First-principles data

L12 HfIr3
functional: PET-OMAD-S (machine-learned potential)
polycrystalline longitudinal sound velocity: 4.780 km s⁻¹
S-wave velocity of the polycrystalline material: 2.699 km s⁻¹
elastic Debye temperature θD: 361.8 K

zinc-blende Si0.5Ge0.5 in F-43m, -1.5% isotropic strain within the (001) plane
functional: GGA-PBEsol
polycrystalline longitudinal sound velocity: 6.423 km s⁻¹
S-wave velocity of the polycrystalline material: 3.804 km s⁻¹
elastic Debye temperature θD: 455.9 K

rock-salt NaBr in Fm-3m
functional: GGA-PBEsol
polycrystalline longitudinal sound velocity: 3.392 km s⁻¹
S-wave velocity of the polycrystalline material: 1.926 km s⁻¹
elastic Debye temperature θD: 214.8 K
measured: longitudinal speed of sound 3.33 km/s (NaCl structure, polycrystal, derived from elastic constants and density, VRH average), transverse speed of sound 1.912 km/s (rock salt, 300 K, Hill average of single-crystal elastic constants, ultrasonic pulse), Debye temperature 224.6 K (from elastic constants, ultrasonic elastic constants at low temperature)

Mg6BiAs3 in Cm
functional: GGA-PBEsol
polycrystalline longitudinal sound velocity: 4.216 km s⁻¹
S-wave velocity of the polycrystalline material: 2.171 km s⁻¹
elastic Debye temperature θD: 255.4 K

B1 NbC
functional: PET-OMAD-S (machine-learned potential)
polycrystalline longitudinal sound velocity: 7.492 km s⁻¹
S-wave velocity of the polycrystalline material: 4.117 km s⁻¹
elastic Debye temperature θD: 613.9 K
measured: Debye temperature 742 K (from elastic constants, per gram-atom basis, average or preferred value)

B1 Ga3 P4 in P-43m
functional: PET-OMat-S (machine-learned potential)
polycrystalline longitudinal sound velocity: 6.562 km s⁻¹
S-wave velocity of the polycrystalline material: 3.877 km s⁻¹
elastic Debye temperature θD: 485.7 K

Ca3 Ge1 P1 in Pm-3m
functional: PET-OMat-S (machine-learned potential)
polycrystalline longitudinal sound velocity: 5.277 km s⁻¹
S-wave velocity of the polycrystalline material: 3.069 km s⁻¹
elastic Debye temperature θD: 321.5 K

InSb-I
functional: GGA-PBEsol
polycrystalline longitudinal sound velocity: 3.517 km s⁻¹
S-wave velocity of the polycrystalline material: 1.902 km s⁻¹
elastic Debye temperature θD: 193.9 K
measured: longitudinal speed of sound 3.7 km/s, transverse speed of sound 1.91 km/s (293 K), Debye temperature 203 K (referred to 0 K)